Formula	Space group	Case	Functional	Remark	Theoretical energy band gap [eV]	measured
LiO	P-62m, No. 189	+2% uniaxial strain parallel to [1-100]	optB88-vdW	-	1.63	unstrained LiO (P63/mmc): optical gap 3.0 eV (powder, 295 K, UV/Vis diffuse reflectance)
PtTiGa	P63/mmc	-	DFT-HSE06	-	0.00	-
SrYScTe4	P2/m	+2.4% biaxial strain in the (001) plane	QSGW	-	1.82	-
ordered Ga0.25Sc0.5Al0.25N	Cm, No. 8	-	DFT-r2SCAN	-	1.41	-
YBiO3	R-3, No. 148	-	DFT-HSE06	-	3.86	YBiO3 (defective fluorite-type cubic, Fm-3m): smallest direct gap 3.6 eV (film, spectroscopic ellipsometry and optical transmission)
NaGdSe2	R-3m, No. 166	-	PBEsol0	-	2.93	-
Ta2W2Mo	I4mm, No. 107	+3% uniaxial strain parallel to [100]	DFT (LDA)	-	0.00	-
Ti2RuPdGa2	P-6m2, No. 187	at 12 gigapascals	DFT-HSE06	-	0.00	-
MoNi2	Fd-3m, No. 227	-	r2SCAN-L	-	0.00	-
Li3P	Pm-3n, No. 223	-	DFT-PBEsol	-	1.04	-
rocksaline MgMoN2	-	shear strain of +4.5% between the [0001] and [11-20] directions	DFT-PBEsol	-	0.71	-
InGa4PAs4	R3m	-0.75% biaxial strain in the (0001) plane	DFT-HSE06	-	0.94	-
Ge2Pb5C	Pmm2, No. 25	-	DFT-HSE06	doubtful: it relaxed to a cell whose proportions differ from the given one's by over 8%	0.00	-
ordered Hf0.5Zr0.5S2	C2/m, No. 12	-	r2SCAN+rVV10	-	1.13	-
ZnCd3Te4	Amm2	-	DD-RSH-CAM	-	1.83	-
Mg6SO3Se2	P1, No. 1	biaxially strained by +1% in the (100) plane	DD-RSH-CAM	-	3.53	-
TlHSe	Pm	on the lattice of CsHSe	DFT-HSE06	-	1.56	-
PNO	I212121	-	DFT-HSE06	-	6.80	-
PbSi3Ge4	R3m, No. 160	-	HSE12s+SOC	-	0.00	-
Be2PbSiP4	I-4, No. 82	-	DFT-HSE06	-	0.61	-
Nb4Rh4Sn3Sb	P-43m, No. 215	-	TM	-	0.00	-
tetragonal SnP	-	-	DFT-HSE06	-	0.00	-
SnO	Pmn2_1, No. 31	biaxially strained by -2% in the (001) plane	rVV10	-	1.38	unstrained SnO (P4/nmm): band gap 0.7 eV
Ca2Bi3	C2/m, No. 12	-	DFT-HSE06	-	0.00	-
Hf4CO3	Pm-3m, No. 221	-	DFT-HSE06	-	0.00	-
RbKGaF5	Pmmm, No. 47	-	DD-RSH-CAM	-	12.86	-
Mg2Cd4ZnTe7	R3m, No. 160	-	HSE12s	-	1.88	-
CO2	P4_2/mnm, No. 136	-	HSE06+D3	-	8.32	-
NaGaO2	I-42d, No. 122	-	HSEsol	-	4.38	-
CdPtSn	F-43m, No. 216	-	r2SCAN+SOC	-	0.00	-
CuAlSnSe4	I-4, No. 82	(001)-plane biaxial strain: +2%, cell clamped out of plane	DFT-HSE06	-	1.82	unstrained CuAlSnSe4 (tetragonal): band gap 1.9 eV
HgMoO4	C2/c, No. 15	biaxially strained by -2.4% in the (100) plane	DFT-HSE06	-	3.45	-